Simulation summary

WTe2 [Pmn21] by revPBE+D3 => heat of formation -0.08 eV/atom; vs experiment: formation enthalpy -38 kJ/mol (single crystal, 298.15 K, fluorine combustion calorimetry)
tetragonal barium gallium tin selenide (Ba<sub>4</sub>Ga<sub>4</sub>SnSe<sub>12</sub>) [No. 114], on the r2SCAN+rVV10 structure by HSE06 with spin-orbit coupling => calculated band-gap energy 2.29 eV; vs experiment: band gap 2.16 eV (tetragonal)
β-AgI [No. 186] by r2SCANh => calculated band-gap energy 2.51 eV; vs experiment: band gap 2.8 eV
Nb<sub>2</sub>SnC MAX phase [No. 194] by SCAN => orientation-averaged shear modulus G 84.9 GPa, E<sub>iso</sub> 219 GPa, Poisson coefficient ν in the isotropic approximation 0.289, elastic tensor component C<sub>11</sub> 263 GPa, elastic tensor component C<sub>12</sub> 105 GPa, elastic tensor component C<sub>13</sub> 140 GPa; vs experiment: Young's modulus 216 GPa (211 MAX phase)